Calculated properties

Experiment gives YNbO4 (C2/c) a volume of 12.22 Å³/atom (diffraction). At the r2SCAN+rVV10 level, fergusonite YNbO4 (space group C2/c) shows a cell volume per atom of 12 Å³ per atom.
According to r2SCAN, NbZn5 (space group Cmmm) has a formation energy from the elements of -0.1 eV atom⁻¹.
At the r2SCAN level, a (117)-oriented surface of orthorhombic SrAu2P4 (space group No. 70) shows a surface energy γ of 0.6 J/m^2.
According to r2SCAN, hexagonal Hf3GeC2 (space group No. 194) has a net magnetization of 0.0 Bohr magnetons per atom.